G0W0 from r²SCAN predicts that CrVO4-III (start: r²SCAN) has a fundamental gap from single-shot GW on top of r²SCAN of 3.20 eV, a G0W0/r2SCAN lowest spin-allowed direct bandgap of 3.36 eV, an exchange splitting of the conduction band minimum from G0W0 on top of r2SCAN of 0.00 eV and a VBM spin splitting from G0W0 with an r2SCAN starting point of 0.00 eV. In experiments on it, the optical gap is 2.62 eV (from a Tauc plot for direct transitions, at room temperature, by optical absorption, on a pressed polycrystalline pellet).
Boltzmann equation in the hybrid HSE06, with Mg's mass set to 65.4 predicts that MgZn2Te3 (No. 9) (temperature: 300, mass of: Mg, mass: 65.4) has an average lattice thermal conductivity at 300 K from the Boltzmann transport equation (HSE06, mass of one element changed) of 10.84 W/m·K, a largest eigenvalue of the κl tensor at 300 K (Peierls–Boltzmann equation, HSE06, mass of one species rescaled) of 11.51 W/m·K, a HSE06 Boltzmann-transport lattice thermal conductivity κl along the poorest-conducting direction at 300 K after mass substitution on one element of 10.42 W/m·K, a phonon thermal conductivity anisotropy (highest/lowest direction) at 300 K from the Boltzmann equation in HSE06, with mass substitution on one element of 1.10, a mean lattice thermal conductivity κl at 300 K from HSE06 Boltzmann transport, with all elements monoisotopic and one assigned a different mass of 11.10 W/m·K and a HSE06-BTE average phonon linewidth normalized by frequency at 300 K with mass substitution on one element of 1.04 %.
r²SCAN gives TiMo3 (001) (No. 71) a surface energy per unit area of 2.87 J/m2.
r²SCANh predicts that Ba2BiNbO6 (No. 148) (remark: without LO-TO splitting) has a highest phonon wavenumber at q = 0 (without LO–TO splitting) of 769 cm^-1.
r²SCAN+rVV10 predicts that La5SbTe4 (110) (No. 139) has a surface energy per unit area of 0.61 J/m2.
r²SCAN predicts that La4CoSn (60-1) (No. 12) has a surface energy per unit area of 0.73 J/m2.
r²SCAN, from the Fermi surface predicts that Sc2Mo (P4/nmm) has a mean intraband plasma frequency of 2.75 eV.
r²SCAN+rVV10 gives Ba3Al3P5 (No. 167) a calculated VBM–CBM gap of 1.72 eV.